Calculated properties

| crystal | symmetry | functional | result | observed |
|---|---|---|---|---|
| ordered Cs<sub>0.5</sub>Na<sub>0.5</sub>F(1 0 3) surface | Pnma | r2SCAN+rVV10 | surface energy per unit area 0.45 J/m² | - |
| ordered Cd<sub>0.5</sub>Zn<sub>0.5</sub>BeTe<sub>2</sub> | I-4 | r2SCAN meta-GGA | incompressibility 51 GPa | - |
| ordered Tl<sub>2</sub>Hf<sub>0.25</sub>Ti<sub>0.75</sub>O<sub>5</sub> | Pm | HSE06 hybrid DFT | magnetic moment 0.00 μ_B/atom | - |
| BeCo<sub>3</sub>Ge<sub>3</sub>Ni<sub>2</sub> | P6<sub>3</sub>/mcm | r2SCAN meta-GGA | modulus of rigidity (G) 54 GPa; elastic modulus 148 GPa | - |
| Na3In2V3O12 | Ia-3d | HSE06 hybrid DFT | calculated E<sub>gap</sub> 4.59 eV | - |
| AlCo<sub>4</sub>Mn<sub>3</sub> | I4/mmm | r2SCAN meta-GGA | minimum anti-site pair energy -0.28 eV | - |
| antimony trioxide | R-3c | r2SCAN meta-GGA | density 4.33 g/cc; energy relative to the most stable decomposition products 98 meV atom⁻¹; atomisation energy per atom 4.03 eV atom⁻¹ | Sb2O3 (phase not stated): cohesive energy 4.0547 eV per atom (0 K); Sb2O3 (valentinite, Pccn): density 5.67 g/cm³ (listed as specific gravity) |
| TiO2 | C2/m | HSE06 hybrid DFT | volume per atom 11.8 Å³/atom | TiO2 (P42/mnm): volume 10.41 Å³/atom (diffraction) |
| N<sub>4</sub>NaSi<sub>6</sub>(0 1 0) surface | Cc | r2SCAN meta-GGA | E<sub>vac</sub> − E<sub>VBM</sub> 5.20 eV | - |
| beta-calcium nitride | - | r2SCAN meta-GGA | volume per atom 18.1 Å³/atom | - |
| Y-124 | Cmmm | r2SCAN meta-GGA | largest local moment 0.47 Bohr magnetons; μ<sub>0M</sub> 0.00 T; magnitude of the spin polarization at the Fermi level 0.00 %; FM stabilisation energy against the most favourable competing order -45 meV per magnetic atom | - |
| Cu3Sc2AlO6 | P6322 | HSE06 hybrid DFT | calculated direct band gap 3.77 eV | - |
| SrFeO4 | Pnma | r2SCAN meta-GGA | enthalpy of formation -1.85 eV atom⁻¹ | - |
| C<sub>3</sub>InSe<sub>6</sub>Ta<sub>6</sub> | P-31m | r2SCAN meta-GGA | enthalpy of formation -0.82 eV atom⁻¹ | - |
| Sc2Si | I4/mcm | r2SCAN meta-GGA | volume per atom 20.2 Å³/atom | - |
| C<sub>6</sub>CaCl<sub>6</sub>Sc<sub>7</sub>Ta<sub>2</sub> | C2/m | r2SCAN meta-GGA | volume per atom 16.3 Å³/atom | - |